First-principles data

Hf$_3$FeRh$_2$ in P4/mmm by r2SCAN+SOC => calculated E$_{gap}$ 0.00 eV
Ba$_2$WO$_5$ in Pnma, +1.2% uniaxial strain along [100] by RS-DDH => calculated E$_{gap}$ 4.96 eV; vs experiment: unstrained Ba2WO5 (Pnma): band gap = 3.9 eV (powder, UV-vis diffuse reflectance)
LaY2Cd3 in P-3m1 by SCAN => calculated E$_{gap}$ 0.00 eV
TaNbCo$_3$Cu in R3m, -1.5% biaxial strain in the (0001) plane by DFT (PBEsol) => calculated E$_{gap}$ 0.00 eV
SrAu$_2$Te$_2$ in I4/mmm by r2SCAN meta-GGA (remark: doubtful: the gap is so narrow that the bands may be crossed or inverted) => calculated E$_{gap}$ 0.09 eV
CaHe$_2$HfF$_6$ in Fm-3m by DD-RSH-CAM => calculated E$_{gap}$ 15.43 eV
tetradymite (Bi2Te2S) in R-3m, +3.6% shear strain between [11-20] and [0001] by B3LYP => calculated E$_{gap}$ 1.14 eV; vs experiment: unstrained Bi2Te2S (R-3m): band gap = 0.22 eV (polycrystal, from the Seebeck coefficient against temperature)
FrPdO2 in Cmcm by r2SCAN+D3(BJ) => calculated E$_{gap}$ 0.00 eV
β-germanium nitride, -2% biaxial strain in the (10-10) plane by HSE06 hybrid DFT => calculated E$_{gap}$ 3.87 eV
InGa$_6$As$_7$ in I-4m2 by evGW@r2SCAN => calculated E$_{gap}$ 1.27 eV
Sr2SnO4 in P21/m by DD-r2SCANH => calculated E$_{gap}$ 5.73 eV; vs experiment: Sr2SnO4 (Cmce): optical gap = 4.6 eV (roughly, at an unstated temperature, by optical absorption)
Ba$_3$SrH$_4$N$_4$ in Imm2 by DD-RSH-CAM => calculated E$_{gap}$ 3.04 eV
RhCu$_2$Ga in P4/mmm, +2% uniaxial strain along [110] by OFR2 => calculated E$_{gap}$ 0.00 eV
tungsten (W) in Pm-3n, -0.5% uniaxial strain along [110] by DFT-LDA => calculated E$_{gap}$ 0.00 eV; vs experiment: unstrained W (β, Pm-3n): band gap = 0 eV (a metal, no gap)
In$_4$NAs$_3$ in P3m1, at 4.5 GPa by r2SCAN meta-GGA => calculated E$_{gap}$ 0.00 eV
ScInAl$_2$N$_4$ in P-4m2 by DSH => calculated E$_{gap}$ 3.43 eV
rock-salt SnS in Fm-3m by v2-sregTM => calculated E$_{gap}$ 0.00 eV; vs experiment: SnS (alpha-SnS, orthorhombic Pnma): band gap = 1.05 eV
TaTi$_2$Al$_4$ in I4/mmm by optB88-vdW => calculated E$_{gap}$ 0.00 eV
Al$_2$PAs in P-4m2, +1.2% uniaxial strain along [001] by GLLB-SC => calculated E$_{gap}$ 2.20 eV
Cs$_4$BeSb$_2$ in R-3m, on the lattice of Cs4BeAs2 by HSE06 hybrid DFT => calculated E$_{gap}$ 2.05 eV
B2NP in I-42d, -3.6% biaxial strain in the (001) plane, other dimensions held by HSE06 hybrid DFT => calculated E$_{gap}$ 3.11 eV
CaLuNO in Pmma by DFT-LDA => calculated E$_{gap}$ 1.33 eV
CuAu-ordered copper indium sulfide in P-4m2, +1% biaxial strain in the (001) plane, other dimensions held by HSE06 hybrid DFT => calculated E$_{gap}$ 1.14 eV; vs experiment: unstrained CuInS2 (chalcopyrite, I-42d): band gap = 1.54 eV (298 K)
thorium nitride fluoride (ThNF) in R-3m, +2.25% biaxial strain in the (0001) plane by DD-RSH-CAM => calculated E$_{gap}$ 4.25 eV; vs experiment: unstrained ThNF (R-3m): band gap = 3.0 eV (approximate experimental value)